DFT results

Task: estimate the HSE06 result for monoclinic Rb2BaNb2O7 [C2/m].
Answer: computed E_gap 3.14 eV

Q: What does an optimally tuned hybrid give for orthorhombic aluminum monoxycarbide (Al2CO) [Pna21]?
A: The computed E_gap is 4.52 eV.

Task: estimate the DD-RSH-CAM with spin-orbit coupling result for MgCd2Te3 [Cc].
Answer: computed E_gap 2.35 eV

Task: estimate the r²SCAN result for monoclinic lithium hexatitanate (Li2Ti6O13) [C2/m].
Answer: computed E_gap 3.43 eV
When it is measured, the band gap is 3.52 eV (powder).

Q: What does DD-RSH-CAM with spin-orbit coupling give for triclinic bismuth tantalate?
A: The computed E_gap is 4.47 eV.
When it is measured, the band gap is 2.77 eV (powder, UV-visible diffuse reflectance).

Task: estimate the r²SCAN result for orthorhombic ScFeB4 [Pbam].
Answer: computed E_gap 0.00 eV

Task: estimate the r2SCAN+D4 result for monoclinic Nb2PtTe6 [C2/m].
Answer: computed E_gap 0.00 eV

Q: What does HSE06+D3 give for Ag2CdSnSeS3 [P1]?
A: The computed E_gap is 1.41 eV.

Task: estimate the HSE06 result for Ba3Mo2O9 [R-3c].
Answer: computed E_gap 4.36 eV

Q: What does r2SCANh give for triclinic samarium orthoantimonate (SmSbO4) [P-1] (remark: 4f levels left out)?
A: The computed E_gap is 4.20 eV.

Task: estimate the HSE06 result for orthorhombic cesium tetrabromozincate (Cs2ZnBr4) [Pnma].
Answer: computed E_gap 5.12 eV

Task: estimate the HSE06 result for SiSe [Cmc21].
Answer: computed E_gap 0.95 eV

Q: What does r²SCAN give for rhombohedral Ti3Ni4Zn [R-3m]?
A: The computed E_gap is 0.00 eV.

Task: estimate the HSE06 result for orthorhombic Mg2CdO3 [Immm].
Answer: computed E_gap 3.28 eV

Task: estimate the HSEsol result for tetragonal AgCu2SbTe4 [I-42m].
Answer: computed E_gap 0.21 eV

Q: What does HSE06 give for monoclinic SrPrCuGaO5 [Cc] (remark: 4f levels left out)?
A: The computed E_gap is 3.07 eV.

Q: What does HSE06 give for monoclinic hexaindium heptasulfide (In6S7) [P21/m]?
A: The computed E_gap is 0.81 eV.
In experiments on it, the band gap is 0.75 eV (intrinsic dark conductivity).

Q: What does HSE06 give for tetragonal Ag2BeGeTe4 [I-4]?
A: The computed E_gap is 1.01 eV.

Q: What does HSE06 give for hexagonal InGaS3 [P61]?
A: The computed E_gap is 3.21 eV.
When InGaS3 (P61) is measured, the band gap is 2.73 eV (imaging spectroscopic ellipsometry).

Task: estimate the DD-r2SCANH result for wurtzite aluminum nitride.
Answer: computed E_gap 6.67 eV
When AlN (P63mc) is measured, the band gap is 6.2 eV (adamantine, 300 K).

Q: What does HSE06 give for rhombohedral In7Te10 [R32]?
A: The computed E_gap is 1.72 eV.

Q: What does HSE06 give for tetragonal Ga2SiTe [I-42d]?
A: The computed E_gap is 1.44 eV.

Task: estimate the HSE06 result for rhombohedral RbSmS2 [R-3m] (remark: 4f levels left out).
Answer: computed E_gap 3.14 eV

Task: estimate the r2SCAN+rVV10 result for monoclinic Ba2VS4 [P21/m].
Answer: computed E_gap 0.25 eV

Q: What does r²SCAN give for BaMn2O3 [Immm]?
A: The computed E_gap is 1.43 eV.

Q: What does r²SCAN give for rhombohedral GdInSe2 [R-3m]?
A: The computed E_gap is 1.06 eV.

Task: estimate the r²SCAN result for monoclinic Hf2Mo2C3 [C2/m].
Answer: computed E_gap 0.00 eV

Q: What does G0W0 with spin-orbit coupling give for tetragonal Ca2CdN2 [I4/mmm]?
A: The computed E_gap is 0.96 eV.

Q: What does HSE06 give for Ga4GeSb2Te [I-42m]?
A: The computed E_gap is 0.83 eV.

Task: estimate the r²SCAN result for Ti2V2O7 [P-1].
Answer: computed E_gap 0.49 eV

Q: What does HSE06 give for orthorhombic Cu2CdSiSeS3 [Pmn21]?
A: The computed E_gap is 2.08 eV.

Task: estimate the HSE06 result for tetragonal ordered CdTe0.875S0.125 [P-42m].
Answer: computed E_gap 1.51 eV